DFT results

Formula; Space group; System; Method; Calculated E_gap [eV]; measured
orthorhombic MoWNb₂S₈; #25; (010) biaxial strain, ε = +1%; r2SCAN+rVV10; 0.00; -
tetragonal ordered Mg₀.₂Cd₀.₈Te; #119; -; r2SCAN; 1.55; -
cubic Si₃N₄; #220; at the lattice parameters of Ge₃N₄; PBEsol; 2.82; unstrained Si3N4 (amorphous): band gap 5.0 eV (approximate value)
4H-PbI₂; -; -; LDA; 1.90; PbI2 (P63mc): band gap 2.46 eV (nanostructure, 6 nm, band-edge photoluminescence peak wavelength)
rhombohedral ordered KCl₀.₈I₀.₂; #166; at 1 GPa; HSE06; 4.83; -
orthorhombic WMoTi₂CN; #44; (001) biaxial strain, ε = +0.5%; LDA; 0.00; -
trigonal ordered Si₀.₅Sn₀.₅; #156; (0001) biaxial strain, ε = +1.5%; PBEsol; 0.00; -
trigonal ordered Sc₀.₅In₀.₅N; #156; (0001) biaxial strain, ε = -1%; PBE; 1.38; -